TlAgTe (Cmcm)
functional: hybrid DFT (HSE06)
remark: doubtful
calculated direct band gap: 1.044 eV

ordered TiSi₀.₅Ge₀.₅O₄ (I4̄m2), on the lattice of Hf2SiGeO8
functional: DFT (r2SCAN)
calculated direct band gap: 2.586 eV

BiCaBaSbO₆ (R3)
functional: SOGGA11-X
calculated direct band gap: 5.924 eV

HgMg3S4 (R3m)
functional: DFT (r2SCAN)
calculated direct band gap: 1.653 eV

AgHg2ScSe3S (Cm), on the lattice of AgHg2GaSe3S
functional: MS0
calculated direct band gap: 1.106 eV

Al₂Ga₃InN₆ (Pmm2)
functional: DFT (LDA)
calculated direct band gap: 1.616 eV

InGaAsSb (Pmm2)
functional: HISS
calculated direct band gap: 0.670 eV

Te (tellurium) (P3₁21)
functional: DFT (PBEsol)
calculated direct band gap: 0.253 eV
measured: band gap 0.32 eV (298 K)

Li₂RbSbBr₆ (R3̄), -1.6% biaxial strain in the (0001) plane
functional: hybrid DFT (HSE06)
calculated direct band gap: 3.796 eV
energy relative to the unstrained structure: 1.876 meV per atom
average of the two in-plane principal stresses (tension taken as positive): -0.553 GPa

cubic boron arsenide, +1.8% shear strain between [110] and [001]
functional: DFT (r2SCAN)
calculated direct band gap: 3.210 eV
measured: unstrained BAs (F-43m): smallest direct gap 4.12 eV (298 K, ellipsometry)

antiperovskite Sr3SnO (Pm-3m)
functional: SOGGA11-X
calculated direct band gap: 1.458 eV

BeTe (beryllium telluride) (P3̄m1)
functional: rev-vdW-DF2
calculated direct band gap: 2.571 eV
measured: BeTe (zinc blende, F-43m): smallest direct gap 4.1 eV (300 K, optical reflection)

InNbO4 (Pnc2)
functional: DD-RSH-CAM
calculated direct band gap: 6.085 eV

Ga₂BP₃ (P3m1), on the lattice of Ga2BAs3
functional: HSE03
calculated direct band gap: 1.167 eV

Sn2O3 (C2/m), -1% biaxial strain in the (001) plane
functional: rVV10
calculated direct band gap: 1.595 eV

HfTiSi2O8 (C222), -2.25% uniaxial strain along [010]
functional: hybrid DFT (HSE06)
calculated direct band gap: 4.048 eV

indium antimonide-I
functional: hybrid DFT (HSE06)
calculated direct band gap: 0.301 eV
measured: band gap 0.17 eV (sphalerite, 300 K, direct)

Y4InGaN6 (P2/m)
functional: hybrid DFT (HSE06)
calculated direct band gap: 2.170 eV

LaCsO₂ (R3m)
functional: DSH
calculated direct band gap: 5.619 eV

Mg₂CdSe₃ (Immm)
functional: hybrid DFT (HSE06)
calculated direct band gap: 1.605 eV

GaIn₂PAs₂ (I4̄m2)
functional: hybrid DFT (HSE06)
calculated direct band gap: 0.867 eV
directionally averaged hole effective mass (harmonic mean): 0.126 m_e

SrSiO3 (Pm-3m)
functional: DD-r2SCANH
calculated direct band gap: 6.943 eV

ordered AlAs₀.₆Sb₀.₄ (R3m), on the lattice of Ga5As3Sb2
functional: hybrid DFT (HSE06)
calculated direct band gap: 1.389 eV

chalcopyrite magnesium silicon arsenide
functional: evGW0@r2SCAN
calculated direct band gap: 1.861 eV
measured: band gap 1.83 eV

AlRhF6 (R-3), -3% uniaxial strain along [1-100]
functional: vdW-DF-C09
calculated direct band gap: 1.909 eV

ordered Ga₀.₅Al₀.₅BN₂ (Pm), -3% biaxial strain in the (010) plane
functional: hybrid DFT (HSE06)
calculated direct band gap: 5.677 eV
energy relative to the unstrained structure: 34.03 meV per atom
average of the two in-plane principal stresses (tension taken as positive): -22.73 GPa

ordered Hg₀.₁₂₅Zn₀.₈₇₅Se (P3m1), on the lattice of HgZn7S8
functional: TASK
calculated direct band gap: 1.952 eV

ZnCd4S4Te (I-4)
functional: DFT (PBEsol)
calculated direct band gap: 0.981 eV

ZnTe (F-43m), +1.6% uniaxial strain along [111]
functional: hybrid DFT (HSE06)
calculated direct band gap: 2.148 eV
measured: unstrained ZnTe (F-43m): band gap 2.26 eV (298 K)

wurtz-kesterite copper zinc silicon sulfide, +2.4% biaxial strain in the (100) plane, other dimensions held
functional: SCAN+rVV10
calculated direct band gap: 1.826 eV
measured: unstrained Cu2ZnSiS4 (wurtz-stannite, Pmn21): smallest direct gap 3.32 eV (300 K)

SnCdPb₂Te₄ (R3m), +2% uniaxial strain along [0001], other dimensions held
functional: hybrid DFT (HSE06)
calculated direct band gap: 1.113 eV
energy relative to the unstrained structure: 0.999 meV per atom
stress along the uniaxial loading direction (positive for tension): 0.539 GPa

Th₂NAsO (P3m1), +1.5% biaxial strain in the (0001) plane, other dimensions held
functional: SCAN+rVV10
calculated direct band gap: 1.381 eV